With MACE-MPA-0+D3(BJ) (machine-learned potential), we obtain for cubic barium aluminum tantalate (Fm3̄m) a mean atomic volume of 12.8 Å³ per atom. Calculations on orthorhombic TiWCoCu (Pmmm) ([001] axis strained uniaxially by -1%) with HSE06 (remark: without LO-TO splitting) yield a maximum zone-center phonon frequency (no LO-TO splitting) of 347 cm^-1. With r2SCAN, we obtain for orthorhombic silver(I) oxide (Pnma) a mass density of 8.901 g cm⁻³, a nearest-neighbor distance averaged over all atoms of 2.311 Å, a unit-cell edge length a of 6.984 Å, a lattice parameter b of 3.075 Å, a c-axis lattice parameter of 8.051 Å and an avg. 1NN shell distance (Ag site) of 2.453 Å. Experiment gives Ag2O (Pn-3m) a density of 7143 kg/m³ (290 K). With SevenNet-l3i5 (machine-learned potential), we obtain for monoclinic nickel tungstate (P2/c) (+1.5% isotropic strain within the (100) plane) (remark: not the ground state) a lowest zone-center optical phonon frequency (negative if imaginary) of 92.35 cm^-1. With r2SCAN, we obtain for InGa2AlAs4 (Amm2) a mean atomic volume of 24.2 Å³ per atom. With r2SCAN, we obtain for rhombohedral HInO₂ (R3m) a mean atomic volume of 11.1 Å³ per atom. Experiment gives HInO2 (Pmn21) a volume of 9.80 Å³/atom (diffraction). With HSE06, we obtain for tetragonal TiNiPd₂ (P4/mmm) (P = 6 GPa) (remark: without LO-TO splitting) a maximum zone-center phonon frequency (no LO-TO splitting) of 247 cm^-1. With HSE06, we obtain for B19 MoRh (Pmma) (+1.2% uniaxial strain along [010]) an electronic DOS in a window of about ±0.2 eV centered on the Fermi energy of 0.611 states/eV per atom, an average Fermi velocity of 6.192 10⁵ m/s, an elastic strain energy of 3.260 meV/atom and a uniaxial stress σ (positive in tension) of 5.963 GPa. Calculations on trigonal V₃WSi₂C₂ (P3m1) (lattice fixed to that of V₃WAl₂C₂) with HSE06 yield an electronic DOS in a window of about ±0.2 eV centered on the Fermi energy of 0.622 states/eV per atom. With PBEsol, we obtain for Cu2In3 (P-3m1) an electronic DOS in a window of about ±0.2 eV centered on the Fermi energy of 0.394 states/eV per atom, an elastic stiffness c11 of 95.41 GPa, an elastic stiffness c12 of 74.73 GPa, an elastic stiffness c13 of 61.94 GPa, an elastic stiffness c33 of 106.2 GPa and an elastic stiffness c44 of 8.90 GPa. Calculations on tetragonal Ba₄PbO₅ (I4) with GW (G₀W₀@HSE06) yield a calculated direct band gap of 4.045 eV. With PBEsol, we obtain for rhombohedral InAl₅N₆ (R3) a calculated direct band gap of 2.905 eV. Calculations on tetragonal BeCu₂GeSe₄ (I4̄) with OFR2 yield a formation energy per atom of -0.41 eV per atom. With SevenNet-0+D3(BJ) (machine-learned potential), we obtain for orthorhombic BiSbTe₃ (Pmn2₁) (remark: without LO-TO splitting) a maximum zone-center phonon frequency (no LO-TO splitting) of 143 cm^-1. In experiments on BiSbTe3 (alloy, R-3m), the highest zone-centre phonon is 155.5 cm⁻¹ (Raman). Calculations on tetragonal CuGa₃As₂Te₂ (P4̄m2) with HISS yield a calculated direct band gap of 1.314 eV and a reciprocal of the direction-averaged inverse hole effective mass of 0.201 m0. Calculations on cubic LiZrCu₄ (F4̄3m) with PBEsol yield an electronic DOS in a window of about ±0.2 eV centered on the Fermi energy of 0.592 states/eV per atom. With HISS, we obtain for tetragonal ZrCoNiSi₂ (I4̄m2) ([001] axis strained uniaxially by -2%) a net magnetization of 0.33 μ_B/atom. Calculations on tetragonal AgCu₂AuSn₂ (I4mm) ([110], [001] shear strain component = +1.8%) with PET-OMat-S (machine-learned potential) yield an elastic strain energy of 0.561 meV/atom and a shearing stress (τ) of 0.443 GPa. Calculations on rhombohedral BaSrTe₂ (R3̄m) (uniaxial ε_[112̄0] = +3%, ε_⊥ = 0) with RS-DDH yield a calculated bandgap of 2.71 eV. With PBEsol, we obtain for hexagonal Cd₂LaZn₃ (P6/mmm) (lattice fixed to that of Mg₂LaZn₃) an electronic DOS in a window of about ±0.2 eV centered on the Fermi energy of 0.415 states/eV per atom, a directionally averaged bare plasma frequency of 4.012 eV, a basal-plane Drude plasma energy ħω_p of 3.676 eV, an intraband plasma frequency ω_p (E ∥ c) of 4.611 eV, an orientation-averaged ρλ product of 17.73 10⁻¹⁶ Ω m² and a resistivity–mean free path product in the basal plane of 20.92 10⁻¹⁶ Ω m². Calculations on tetragonal RhAg₂Ga (P4/mmm) with PBEsol (remark: without LO-TO splitting) yield a maximum zone-center phonon frequency (no LO-TO splitting) of 221 cm^-1. With r2SCAN, we obtain for tetragonal GaIn₂AlN₄ (I4̄) a mass density of 6.083 g cm⁻³, a nearest-neighbor distance averaged over all atoms of 1.971 Å, a unit-cell edge length a of 4.743 Å, a c-axis lattice parameter of 9.278 Å and a mean distance d_avg of the 4 nearest atoms from the Ga site of 1.963 Å. Calculations on Lu2Ga (I4/mmm) with MACE-MPA-0 (machine-learned potential) yield a formation energy per atom of -0.41 eV per atom. With Stillinger-Weber (force field), we obtain for rhombohedral CdHg₆Te₇ (R3m) a G_H of 15.14 GPa, an aggregate Young's modulus Y (VRH) of 40.59 GPa, an elastic stiffness c11 of 64.56 GPa, an elastic stiffness c12 of 32.38 GPa, an elastic stiffness c13 of 30.11 GPa and an elastic stiffness c33 of 66.73 GPa. Calculations on monoclinic LaInSe₂ (P2₁) with r2SCAN+D3(BJ) yield a reciprocal of the direction-averaged inverse hole effective mass of 0.353 m0. Calculations on NbCr2C2 (R-3m) (-0.75% uniaxial strain along [1-100]) with PBEsol yield an electronic DOS in a window of about ±0.2 eV centered on the Fermi energy of 0.897 states/eV per atom, an elastic strain energy of 0.682 meV/atom and a uniaxial stress σ (positive in tension) of -3.033 GPa. Calculations on orthorhombic W₂AgRh (Pmm2) with r2SCAN yield an electron-phonon coupling parameter of 0.618 and an electronic MFP λ_e (T = 300 K) of 4.288 nm. With rMS-RPBEl, we obtain for LaCuSn3 (I4mm) an electronic DOS in a window of about ±0.2 eV centered on the Fermi energy of 0.462 states/eV per atom. Calculations on GaAl3N3As (Amm2) with HSE06 (remark: doubtful: it includes the strain energy of another functional's geometry) yield a formation energy per atom of -0.75 eV per atom. With HSE06, we obtain for trigonal MoAlGe (P3₂12) a lowest zone-center optical phonon frequency (negative if imaginary) of 98.64 cm^-1. With EAM (force field), we obtain for cubic PdCu₇ (Fm3̄m) a bulk modulus B of 126 GPa. Calculations on tetragonal LuZrTi₂P₂ (I4mm) (+1.5% isotropic strain within the (001) plane) with r2SCAN yield a unit-cell edge length a of 3.802 Å, a c-axis lattice parameter of 14.48 Å, a mass density of 6.724 g cm⁻³, a nearest-neighbor distance averaged over all atoms of 2.686 Å, a shortest Ti nearest-neighbour distance of 2.627 Å and a longest Ti–X distance (X = first-shell neighbor) of 2.688 Å.